Simulation summary

DFT-HSE06 gives monoclinic K3O3SV (P2_1/m) a calculated electronic band gap of 4.34 eV. In the lab, LiLa2SbO6 (P21/c) shows a volume of 12.81 Å³/atom (diffraction). r²SCANh predicts that LiLa2SbO6 (P21/c) has a V/N of 12.8 Å3/atom. DFT-r2SCAN gives monoclinic EuNaPt2Tl (Cc) a magnetic moment of 1.38 Bohr magnetons per atom. DFT-r2SCAN predicts that Cr2SiB2 (Pmmn) has a magnetic moment of 0.00 Bohr magnetons per atom. DFT-r2SCAN gives cubic HNTh (F-43m) a G-modulus of 76 GPa and a modulus of elasticity of 195 GPa. DFT-PBE predicts that trigonal F6GaLiPd (P-31c) has a formation energy per atom of -2.18 eV per atom. r²SCAN+U gives NiRuO3(OH) (Pm) a theoretical density of 5.01 g/cc and an E_hull (compound itself excluded from the hull) of 40 meV per atom. DFT-r2SCAN predicts that cubic I8Li6Pd (Fm-3m) has a calculated E_g^dir of 0.65 eV.